Simulation summary

Compound, Space group, Case, Method, Remark, Result, lab value
Y5AsSe3Te3, P3m1, with the lattice vectors of Bi5AsSe3Te3, LDA, -, theoretical bandgap energy 0.00 eV, -
SnF2, P41212, "biaxially strained by +2% in the (110) plane, cell otherwise fixed", PBE, -, "strain energy E_s 0.967 meV/atom; average in-plane normal stress (+ tensile, − compressive) 0.358 GPa", -
MnCdSn2O6, R3, -, MACE-MPA-0 (machine-learned potential), -, frequency of the lowest Γ-point optical mode (negative values denote imaginary frequencies) 110.6 cm⁻¹, -
wurtzite InAs, -, "biaxially strained by +2% in the (0001) plane, cell otherwise fixed", PBE, -, theoretical bandgap energy 0.00 eV, "InAs (wurtzite, P63mc): band gap 0.48 eV (nanostructure, 10 K, polarized photocurrent spectroscopy)"
GeSiN2O, Cc, -, LDA, -, theoretical minimum direct band gap 3.961 eV, -
Ta3SbS10, P4mm, -, PBEsol, -, mass per unit volume 3.121 g cm⁻³; average nearest-neighbour interatomic distance 2.317 Å; a 6.376 Å; lattice parameter c 12.89 Å; avg. NN distance at the S site (2 neighbors) 2.413 Å, -
HfNb2MoN4, Cm, uniaxial [001] strain of -0.75%, PBE, -, longest Mo–X distance (X = first-shell neighbor) 2.185 Å; average Poisson strain 0.197 %, -
TiWO5, I4mm, with the lattice vectors of HfWO5, r2SCAN, -, average nearest-neighbour interatomic distance 1.894 Å; avg. NN distance at the Ti site (5 neighbors) 1.964 Å, -
MgNiH2, P4/mmm, +3% biaxial strain in the (001) plane, PBE, doubtful, strain energy E_s 10.85 meV/atom, -
Sr3VMnO8, R3m, under biaxial strain of +3% in the (0001) plane, LDA+U, -, electron effective mass m* 1.73 m₀, -
SiGe3S8, C2, -, SevenNet-l3i5 (machine-learned potential), -, compression modulus 18 GPa, -
ordered Sr0.5Ba0.5TiO3, P4/mmm, under biaxial strain of -1% in the (001) plane, r2SCAN+D3(BJ), -, theoretical minimum direct band gap 2.472 eV, "Sr0.5Ba0.5TiO3 (alloy, Pm-3m): smallest direct gap 3.96 eV (film, optical transmittance)"
SnSi2C3, P3m1, -, PET-OMAD-S (machine-learned potential), -, frequency of the lowest Γ-point optical mode (negative values denote imaginary frequencies) 124.0 cm⁻¹, -
FeAg, R-3m, +0.8% biaxial strain in the (10-10) plane, WC, -, total magnetic moment per atom 1.42 Bohr magnetons per atom, -
ordered Hf0.25Zr0.5Ti0.25O2, Pm, uniaxial [100] strain of +2.4%, PBEsol, -, longest Zr–X distance (X = first-shell neighbor) 2.117 Å; average Poisson strain -1.046 %, -
ordered AlSb0.25As0.75, P-43m, under biaxial strain of +0.75% in the (001) plane, PBEsol, -, "strain energy E_s 0.807 meV/atom; average in-plane normal stress (+ tensile, − compressive) 0.723 GPa", -
Cs5Sr2As3, I4/mmm, -, MACE-MPA-0 (machine-learned potential), -, volume per atom 42.3 Å³/atom, -
rutile GeO2, P42/mnm, -1.2% biaxial strain in the (001) plane, HSE06@PBE, -, theoretical minimum direct band gap 3.561 eV, "unstrained GeO2 (rutile, P42/mnm): band gap 4.6 eV (single crystal, spectroscopic ellipsometry)"
Ca2PbSnF8, P4mm, -, r2SCAN+D3(BJ), -, theoretical minimum direct band gap 3.735 eV, -
ordered Ta0.5Nb0.5SSe, -, "two-dimensional crystal, uniaxial ε = -2% along the shortest lattice translation", PBEsol, -, a 3.311 Å; cell parameter along the b axis 5.865 Å; average nearest-neighbour interatomic distance 2.494 Å; thickness excluding van der Waals radii 3.423 Å; shortest Ta–X distance (X in the first shell) 2.452 Å; longest Ta–X distance (X = first-shell neighbor) 2.577 Å, -
TiAl3-type Pd3In, -, "initially I4/mmm, polymorph 2", PBEsol, -, polycrystalline shear wave velocity 2.134 km s⁻¹; Debye temperature derived from elastic moduli 286.1 K, -
GeGa2Te4, R-3m, -, r2SCAN, -, average DOS within approximately ±0.2 eV of the Fermi level 0.444 states/eV per atom, -
Sn5SiGe6, P31m, under +3% shear between [1-100] and [11-20], GFN1-xTB (tight binding), -, strain energy E_s 2.028 meV/atom; τ_shear 0.768 GPa, -
2H-SnS2, P-3m1, -0.5% uniaxial strain along [1-100], PBE+D3(BJ), -, average Poisson strain 0.151 %, -
NbN, Fm-3m, -, WC, -, volume per atom 10.5 Å³/atom, volume 10.50 Å³/atom (diffraction)
MoPI, P-6m2, at 6 gigapascals, PW91, -, theoretical bandgap energy 0.00 eV, -
Ba5V2Cr3O14, P3m1, -, PBE+U, -, a 5.819 Å; lattice parameter c 12.20 Å, -
1T-PtSe2, P-3m1, -, PBE+D3(BJ), without LO-TO splitting, maximum zone-center phonon frequency (no LO-TO splitting) 217 cm⁻¹, -
cubic SrTiO3, Pm-3m, -, GW (G0W0@PBEsol), -, theoretical bandgap energy 3.29 eV, band gap 3.2 eV (298 K)
PbTi2SnO6, Fm-3m, -, SevenNet-0 (machine-learned potential), without LO-TO splitting, maximum zone-center phonon frequency (no LO-TO splitting) 786 cm⁻¹, -
MnSe, I-4m2, -1% biaxial strain in the (110) plane, MACE-MPA-0 (machine-learned potential), -, highest phonon frequency at q = 0 for the cell used in the calculation 180.8 cm⁻¹, -
NbP, P-6m2, on the lattice of MoP, PBE, -, average DOS within approximately ±0.2 eV of the Fermi level 0.304 states/eV per atom; average Fermi velocity 3.519 10⁵ m/s, -